First-principles data

MACE-MPA-0 (machine-learned potential) gives orthorhombic zirconium orthogermanate [Cmmm] ((001) plane strained biaxially by -1.5%) an average volume per atom of 11.3 Å³/atom. Experimentally, unstrained ZrGeO4 (I41/a) has a volume of 10.41 Å³/atom (diffraction). DFT (LDA) predicts that tetragonal Sc2Se [P4/nmm] (same cell size and shape as Sc2S) has a DOS within ~0.2 eV of EF of 0.917 states/eV per atom. DFT-r2SCAN gives SnPbInI7 [Cm] an average volume per atom of 40.3 Å³/atom. DFT-PBEsol predicts that trigonal KScS2 [P-3m1] has a lowest zone-center optical phonon frequency (negative if imaginary) of 97.99 1/cm, a relative permittivity εr (electronic contribution, averaged over directions) of 5.772, an average κL at room temperature of 5.536 W/m·K, a lattice thermal conductivity κ⊥ (normal to c) at room temperature of 6.658 W/m·K, a phonon thermal conductivity along the c-axis at room temperature of 3.292 W/m·K and a Tr(κL)/3 at room temperature with zero isotopic mass variance of 5.579 W/m·K.